Computed values

vdW-DF2 gives chalcopyrite CdGeP2 [I-42d] a volume of 25.1 Å³/atom. Experiment gives CdGeP2 (I-42d) a volume of 22.15 Å³/atom (diffraction).
r²SCAN-L gives pyrite-type OsTe$_2$ a volume of 22.6 Å³/atom. In experiments on OsTe2 (Pa-3), the volume is 21.81 Å³/atom (diffraction).
B3LYP predicts that cesium silver indium chloride double perovskite [#225] has a volume of 31.4 Å³/atom. Measurements on it find a volume of 28.68 Å³/atom (213 K, diffraction).
revPBE predicts that Ni$_3$TeO$_6$ [R3] has a volume of 10.9 Å³/atom. In experiments on it, the volume is 10.34 Å³/atom (diffraction).
HSE06+D3 gives chalcopyrite AgInS$_2$ a volume of 23.7 Å³/atom. When AgInS2 (I-42d) is measured, the volume is 24.16 Å³/atom (diffraction).
DFT-r2SCAN predicts that BaGd$_2$ZnO$_5$ [Pnma] has a volume of 14.3 Å³/atom. Measurements on BaGd2ZnO5 (Pnma) find a volume of 14.34 Å³/atom (diffraction).
optB88-vdW gives half-Heusler TiPtSn [F$\bar{4}$3m] a volume of 20.1 Å³/atom. Measurements on TiPtSn (F-43m) find a volume of 19.48 Å³/atom (diffraction).
r²SCANh gives wolframite-type MgMoO$_4$ a volume of 10.8 Å³/atom. Experimentally, MgMoO4 (C2/m) has a volume of 13.23 Å³/atom (293 K, diffraction).